[r²SCAN+D4] Zr3N4 (space group Pnma, orthorhombic): shear modulus = 99 GPa, Young's modulus = 257 GPa; vs expt.: Zr3N4 (Pnma): Young's modulus 171.5 GPa (film, mean of five paired hardness and modulus readings)
[r²SCAN+rVV10] Cr5Ge3C (space group P63/mcm, hexagonal): shear modulus = 82 GPa, Young's modulus = 186 GPa
[r²SCAN] Ta3NbC4 (space group Pm-3m, cubic): shear modulus = 227 GPa, Young's modulus = 555 GPa
[r²SCAN] Sc8RuCu2 (space group C2/m): shear modulus = 37 GPa, Young's modulus = 97 GPa
[r²SCAN+rVV10] double perovskite Sr2AlNbO6: shear modulus = 120 GPa, Young's modulus = 297 GPa
[r²SCAN] MnCuAs (space group Pnma, orthorhombic): shear modulus = 36 GPa, Young's modulus = 97 GPa
[r²SCAN] Mg2Te3O8 (space group C2/c, monoclinic): shear modulus = 35 GPa, Young's modulus = 86 GPa
[r²SCAN+rVV10] In3PTe3 (space group Pmn21, orthorhombic): shear modulus = 18 GPa, Young's modulus = 46 GPa
[r²SCAN] Ti4TaGe3 (space group I4/mcm): shear modulus = 73 GPa, Young's modulus = 189 GPa
[r²SCAN+rVV10] CsLa2I7 (space group Cmmm, orthorhombic): shear modulus = 7 GPa, Young's modulus = 18 GPa
[r²SCAN] Mg2SnSe4 (space group Pnma): shear modulus = 23 GPa, Young's modulus = 60 GPa
[r²SCAN+rVV10] CrNi5 (space group C2/m, monoclinic): shear modulus = 106 GPa, Young's modulus = 272 GPa
[r²SCAN+U] Sr16CoSc7W8O48 (space group P1, triclinic): shear modulus = 75 GPa, Young's modulus = 194 GPa
[r²SCAN] Ti2CO (space group R-3m, rhombohedral): shear modulus = 147 GPa, Young's modulus = 366 GPa
[r²SCAN] TbPtSn (space group P-62m, hexagonal): shear modulus = 59 GPa, Young's modulus = 153 GPa
[r²SCAN] WTe3O12 (space group P-1, triclinic): shear modulus = 114 GPa, Young's modulus = 248 GPa
[r²SCAN+U] NaSmCoWO6 (space group P21, monoclinic): shear modulus = 64 GPa, Young's modulus = 167 GPa
[r²SCAN+rVV10] CsNa2AuS2 (space group Pnnm, orthorhombic): shear modulus = 9 GPa, Young's modulus = 25 GPa
[LDA] ScHfSn (space group P4/nmm, tetragonal): shear modulus = 37 GPa, Young's modulus = 98 GPa
[r²SCAN+rVV10] Zr3Fe4Si4 (space group Immm, orthorhombic): shear modulus = 99 GPa, Young's modulus = 244 GPa
[r²SCAN] Ba3LaO4 (space group C2/m, monoclinic): shear modulus = 43 GPa, Young's modulus = 110 GPa
[r²SCAN+rVV10] MgCuAl3 (space group Pmma, orthorhombic): shear modulus = 51 GPa, Young's modulus = 128 GPa
[r²SCAN] Li4Pd3 (space group I4/mmm, tetragonal): shear modulus = 25 GPa, Young's modulus = 66 GPa
[r²SCAN+rVV10] Ca2AgZn (space group P4/mmm, tetragonal): shear modulus = 19 GPa, Young's modulus = 50 GPa